Calculated properties

* MgZnO2 in P-4m2, Mg_Zn[0], 32-atom cell: PBEsol calculated maximum gap around the Fermi energy 2.043 eV, calculated E_LUMO − E_HOMO 2.043 eV; vs experimental value: Mg0.5Zn0.5O (alloy): band gap 4.5 eV (film, metastable solid solution)
* Hf3S4Se2 in P-3m1, Cu_i[0], 36-atom cell: LDA calculated maximum gap around the Fermi energy 0.203 eV, calculated E_LUMO − E_HOMO 0.000 eV
* InAlN2 in R3m: PBEsol calculated maximum gap around the Fermi energy 0.809 eV, calculated E_LUMO − E_HOMO 0.809 eV; vs experimental value: Al0.5In0.5N (alloy, wurtzite, P63mc): optical gap 2.56 eV (film, sputtered on sapphire, degenerate n-type 10^20-10^21 cm-3, Burstein-Moss shifted)
* aluminum chloride (AlCl3), Se_Cl in a sheet, under +1% of biaxial strain in its plane, 16.7% Se: HSE06@PBE calculated maximum gap around the Fermi energy 3.526 eV, calculated E_LUMO − E_HOMO 1.802 eV, cell spin magnetic moment 1 Bohr magnetons, largest single-site spin moment (m_max) 0.379 Bohr magnetons
* Ge3Si3N8 in P31c, H_i[0], 28-atom cell: HSE03 calculated maximum gap around the Fermi energy 4.090 eV, calculated E_LUMO − E_HOMO 0.000 eV
* rock-salt strontium oxide, Ba_Sr, 1 in 16: PBEsol calculated maximum gap around the Fermi energy 2.919 eV, calculated E_LUMO − E_HOMO 2.919 eV; vs experimental value: undoped SrO (Fm-3m): band gap 5.8 eV
* Al4P2AsSb in P1: HSE06@PBE calculated maximum gap around the Fermi energy 1.404 eV, calculated E_LUMO − E_HOMO 1.404 eV
* Ge2BiSbTe5 in R3m: HSE06 calculated maximum gap around the Fermi energy 0.409 eV, calculated E_LUMO − E_HOMO 0.409 eV
* Ca3WO6 in P21/c, Cl substituting for O (site 3 of 3), 8.33% Cl: HSE06 calculated maximum gap around the Fermi energy 2.810 eV, calculated E_LUMO − E_HOMO 1.181 eV, cell spin magnetic moment 1 Bohr magnetons, largest single-site spin moment (m_max) 0.400 Bohr magnetons; vs experimental value: undoped Ca3WO6 (P21/c): band gap 3.6 eV (powder, diffuse reflectance)
* zirconia (ZrO2) in Pnma, Hf_Zr, 1 in 8: HSE06@PBE calculated maximum gap around the Fermi energy 6.188 eV, calculated E_LUMO − E_HOMO 6.188 eV; vs experimental value: undoped ZrO2 (phase not stated): band gap 5.8 eV
* Mg2GeO4 in P-3m1: PBE0 calculated maximum gap around the Fermi energy 5.896 eV, calculated E_LUMO − E_HOMO 5.896 eV; vs experimental value: Mg2GeO4 (spinel, Fd-3m): optical gap 5.1 eV (film, spectroscopic ellipsometry)
* GaAlO3 in R3c: HSE06@PBE calculated maximum gap around the Fermi energy 5.685 eV, calculated E_LUMO − E_HOMO 5.685 eV; vs experimental value: GaAlO3 (alloy, R-3c): band gap 6.45 eV (film, XPS energy-loss onset)
* rock-salt ScN in Fm-3m, neutral Sc vacancy, 32-atom cell: PBE calculated maximum gap around the Fermi energy 0.403 eV, calculated E_LUMO − E_HOMO 0.000 eV; vs experimental value: undoped ScN (rock salt, Fm-3m): band gap 1.2 eV (ARPES)
* Sc2InAl3N6 in Cm, neutral N vacancy (next to 2 Al, 2 In and 2 Sc), 36-atom cell: r2SCAN calculated maximum gap around the Fermi energy 1.491 eV, calculated E_LUMO − E_HOMO 0.000 eV
* zinc-blende SiGe: HSE06 calculated maximum gap around the Fermi energy 1.193 eV, calculated E_LUMO − E_HOMO 1.193 eV; vs experimental value: Si0.5Ge0.5 (alloy, amorphous): optical gap 1.45 eV (film, hydrogenated a-Si,Ge:H, about 50 at.% Ge, glow discharge, Tauc plot)
* B2NP in Cm: LAK calculated maximum gap around the Fermi energy 1.175 eV, calculated E_LUMO − E_HOMO 1.175 eV
* mercury sulfide (HgS) in P3221, Sb_S, 1 in 12: PBE+D3 calculated maximum gap around the Fermi energy 0.667 eV, calculated E_LUMO − E_HOMO 0.319 eV; vs experimental value: undoped HgS (P3121): band gap 2.1 eV (red form)
* K2TaNbO6 in Fm-3m: r2SCAN+rVV10 calculated maximum gap around the Fermi energy 2.151 eV, calculated E_LUMO − E_HOMO 2.151 eV; vs experimental value: KTa0.5Nb0.5O3 (alloy): band gap 3.6 eV
* InGaAlP3 in P3m1, Al_i[0], 24-atom cell: HSE06 calculated maximum gap around the Fermi energy 1.034 eV, calculated E_LUMO − E_HOMO 0.000 eV
* alpha-BaSnP2O8: HSEsol calculated maximum gap around the Fermi energy 5.862 eV, calculated E_LUMO − E_HOMO 5.862 eV; vs experimental value: optical gap 3.65 eV (UV absorption edge, UV-Vis absorption)
* CrO3 in Ama2, Cl substituting for O (site 3 of 3), 1 in 24: r2SCAN+rVV10 calculated maximum gap around the Fermi energy 1.722 eV, calculated E_LUMO − E_HOMO 0.074 eV; vs experimental value: undoped CrO3 (Ama2): optical gap 2.0 eV
* Mg3Zn5O8 in P3m1, neutral Zn-on-Mg antisite (site 2 of 3), 48-atom cell: HSE06@PBE calculated maximum gap around the Fermi energy 3.088 eV, calculated E_LUMO − E_HOMO 3.088 eV
* Li2TaNbO6 in R3, Mo_Nb, 1 in 4: PBE calculated maximum gap around the Fermi energy 2.448 eV, calculated E_LUMO − E_HOMO 0.000 eV
* ZrSiC2 in P3m1, Ta_Zr (site 1 of 2), 1 in 8: LDA calculated maximum gap around the Fermi energy 0.599 eV, calculated E_LUMO − E_HOMO 0.000 eV